r2SCAN+D3(BJ) predicts that KRbMg2As2 (P4mm) has a calculated smallest direct gap of 1.723 eV. When unstrained SiC (P63mc) is measured, the volume is 10.34 Å³/atom (diffraction). GFN1-xTB (tight binding) gives 2H-silicon carbide (P63mc) (+1.6% biaxial strain in the (11-20) plane) a volume of 12 Å³ per atom. hybrid DFT (HSE06) predicts that Na2LiAgAu2C6 (C2) has a longitudinal speed of sound in a polycrystal of 3.722 km/s, a transverse speed of sound in a polycrystal of 1.993 km/s and an elastic Debye temperature of 243.2 K. DFT-PBEsol gives KLiSe (P4/nmm) a shear modulus (Hill average) of 16.27 GPa, a Young's modulus (Hill average) of 40.47 GPa, an elastic constant C11 of 53.11 GPa, an elastic constant C12 of 10.20 GPa, an elastic constant C13 of 17.62 GPa and an elastic constant C33 of 39.74 GPa. DFT (r2SCAN) gives cubic double perovskite strontium aluminum tantalate (+3% biaxial strain in the (110) plane) a density of 6.463 g/cm³, a mean distance to the nearest neighbour of 2.104 Å, a shortest distance from O to its first shell of neighbours of 1.927 Å, a longest distance from O to its first shell of neighbours of 2.013 Å and a strain normal to the (110) plane of -1.686 %. PET-OMAD-S (machine-learned potential) predicts that InAl2NAs2 (P3m1) has a lowest optical phonon at the zone centre (negative if imaginary) of 48.12 cm⁻¹. LAK gives RhCu (P4/nmm) a density of states within about 0.2 eV of the Fermi level of 0.961 states/eV per atom and a mean Fermi velocity of 2.924 10⁵ m/s. HSE03+SOC gives LaNi2Ag3 (P6/mmm) a density of states within about 0.2 eV of the Fermi level of 0.320 states/eV per atom. LAK gives TaRuIrCu (Pmmm) a volume of 15 Å³ per atom. PET-OMat-S (machine-learned potential) gives LaCuNiGe2 (I-4m2) (remark: without LO-TO splitting) a top optical phonon of 224 cm⁻¹. DFT-PBEsol gives Hf2CuNi (Amm2) an energy of formation of -0.3 eV per atom. DFT-PBEsol predicts that Li3POSe3 (Cm) has a static permittivity of 9. DFT (LDA) gives TiSnSe4 (C2/m) a volume of 23 Å³ per atom. DFT-PBEsol predicts that Cu2In (R3m) has a Drude plasma energy (mean over directions) of 7.869 eV, a Drude plasma energy (in the basal plane) of 7.677 eV, a Drude plasma energy (along c) of 8.239 eV, a resistivity times mean free path, ρλ (mean over directions) of 8.832 10⁻¹⁶ Ω m², a resistivity times mean free path, ρλ (in the basal plane) of 8.943 10⁻¹⁶ Ω m² and a resistivity times mean free path, ρλ (along c) of 8.617 10⁻¹⁶ Ω m². rVV10 gives TiTaCSe2 (P3m1) an elastic constant C33 of 76.52 GPa, an elastic constant C44 of 12.12 GPa and a Poisson's ratio (Hill average) of 0.277. rSCAN gives Sr2Ca (I4/mmm) (remark: doubtful: the average over energy may be far from the value at the Fermi level itself, and can even change the other way) a density of states within about 0.2 eV of the Fermi level of 1.192 states/eV per atom.